Simulation summary

Calculations on the Ti-Ir compound Ti3Ir (Immm, No. 71) with HSE06 hybrid DFT yield a ΔE_f of -0.6 eV atom⁻¹.
With DFT (PBEsol), we obtain for Fe4Al3Ge (iron aluminum germanide) (P4/mmm, No. 123) an isotropic aggregate V_S of 4.097 km/s and an elastic Debye temperature θ_D of 601.1 K.
Calculations on ordered CsMgAs0.5Sb0.5 (P4mm, No. 99) with r2SCAN meta-GGA yield a m_e* of 0.36 m₀.
With HSE06 hybrid DFT, we obtain for spinel ZnSc2O4 a theoretical lowest direct bandgap of 4.859 eV.
With HSE06 hybrid DFT, we obtain for WRuCoNi (Pmmm) (+3% biaxial strain in the (001) plane) a magnetization M of 0.5 Bohr magnetons per atom.
Calculations on In2Al2N3P (Pmm2, No. 25) with HSE06 hybrid DFT yield a theoretical E_g of 0.0 eV.
With vdW-DF-C09, we obtain for W2MoRu (Fm-3m) (remark: doubtful) a lowest optical phonon frequency at Γ (imaginary shown as negative) of 48.22 cm-1.
Calculations on the Nb-Pt-Ir compound NbPtIr4 (F-43m, No. 216) with HSE06 hybrid DFT yield a theoretical E_g of 0.0 eV.
When Ti2N (I41/amd) is measured, the volume is 12.58 Å³/atom (diffraction). With DFT-LDA, we obtain for Ti2N (titanium nitride) (R-3m, No. 166) a volume of 12 Å^3/atom.
Calculations on GdSiO (C2/m, No. 12) (+2% strain along [11-20], no Poisson relaxation) with DFT (PBEsol) yield a magnetization M of 0.0 Bohr magnetons per atom.
With HSE06 hybrid DFT, we obtain for Cd5S2Se2Te (R3m) a theoretical lowest direct bandgap of 0.758 eV and a harmonic mean of the directional hole effective masses of 0.330 m₀.
Calculations on PbMg2HgTe4 (lead magnesium mercury telluride) (P2/m, No. 10) with r2SCAN meta-GGA yield a maximum zone-centre phonon frequency ω_max of the modelled cell of 253.4 cm-1.
Calculations on Ti2NbSn (Cmcm) with r²SCAN+SOC yield a D(E) averaged from about 0.2 eV below to about 0.2 eV above E_F of 0.847 states/eV per atom.
Calculations on RbMg3ZnPAs2 (Pmm2, No. 25) with LAK yield a theoretical E_g of 1.7 eV.
With PET-OMAD-S (machine-learned potential), we obtain for ordered Ta0.5Nb1.5PN (Cm, No. 8) an isotropic aggregate V_S of 3.499 km/s and an elastic Debye temperature θ_D of 490.7 K.
Calculations on NaLiZnS2 (P3m1) with BEEF-vdW yield a ΔE_f of -1.2 eV atom⁻¹.
With MACE-MPA-0 (machine-learned potential), we obtain for Ga3ScO6 (R-3) a volume of 11 Å^3/atom.
Calculations on ordered HfS0.75Se0.75Te0.5 (P3m1, No. 156) with rVV10 (remark: without LO-TO splitting) yield a highest phonon wavenumber at q = 0 (without LO–TO splitting) of 285 cm-1.
With HSE06 hybrid DFT, we obtain for the Nb-Ir-Pt compound Nb2IrPt5 (I4/mmm, No. 139) (uniaxial strain ∥ [100]: -2%) a volume of 15 Å^3/atom.
With OFR2, we obtain for the Nb-Ni-Sn compound NbNiSn (F-43m, No. 216) a theoretical E_g of 0.0 eV.
Calculations on In5GaAs2Sb4 (Cm, No. 8) with PET-MAD-S 1.6 (machine-learned potential) yield an elastic Debye temperature θ_D of 212.7 K.
With r²SCAN+D3(BJ), we obtain for HfSe3 (hafnium selenide) (P21/m, No. 11) a shortest Hf–X distance (X in the first shell) of 2.706 Å and a longest center-to-vertex distance in the Hf coordination polyhedron of 2.872 Å.
Calculations on Ba3Lu4O9 (barium lutetium oxide) (R32, No. 155) with r2SCAN meta-GGA yield a ΔE_f of -3.5 eV atom⁻¹.
With B3PW91, we obtain for Na2ScInCl6 (R3) a theoretical E_g of 4.3 eV.